Simulation summary

Task: estimate the DFT-LDA result for V6CoNi (Pm-3).
Answer: computed band gap 0.00 eV

Task: estimate the r²SCAN result for CuAsTe<sub>2</sub> (No. 166).
Answer: computed band gap 0.00 eV

Q: What does revTPSS give for B2 RuAl (Pm-3m) (-2.4% biaxial strain in the (001) plane)?
A: The computed band gap is 0.00 eV.
Experimentally, unstrained RuAl (Pm-3m) has a band gap of 0 eV (metallic, no gap).

Q: What does HSE06@PBE give for Hf<sub>2</sub>GeSiO<sub>8</sub> (No. 82)?
A: The computed band gap is 6.57 eV.

Q: What does GGA-PBEsol give for RuRhCo2 (Cm) (+2% biaxial strain in the (010) plane, other dimensions held)?
A: The computed band gap is 0.00 eV.

Task: estimate the rSCAN result for WS<sub>2</sub> (No. 194) (under biaxial strain of +2.4% in the (0001) plane, other dimensions fixed).
Answer: computed band gap 0.83 eV
When unstrained WS2 (P63/mmc) is measured, the band gap is 1.38 eV.

Task: estimate the HSE06@PBE result for RbLaSn<sub>2</sub>O<sub>6</sub> (No. 123).
Answer: computed band gap 2.98 eV

Task: estimate the HSE result for a sheet of As4Se3S3.
Answer: computed band gap 2.86 eV

Q: What does PBEsol+SOC give for SnS (No. 225) (constrained to the SnSe lattice) (remark: doubtful: the gap is so narrow that the bands may be crossed or inverted)?
A: The computed band gap is 0.10 eV.
Experiment gives unstrained SnS (Pnma) a band gap of 1.06 eV (single crystal, XPS and inverse photoemission).

Task: estimate the GW (G0W0 from PBE) result for Al<sub>2</sub>AsSb (No. 160).
Answer: computed band gap 1.28 eV

Task: estimate the revPBE+D3(BJ) result for rhombohedral Al<sub>4</sub>C<sub>3</sub> (+2.4% uniaxial deformation along [1-100]).
Answer: computed band gap 1.26 eV
When unstrained Al4C3 (R-3m) is measured, the band gap is 3.0 eV (approximate value).

Q: What does optB88-vdW give for PtNiTe<sub>2</sub> (No. 160) (ε<sub>biax</sub> = +1.5% in the (0001) plane)?
A: The computed band gap is 0.00 eV.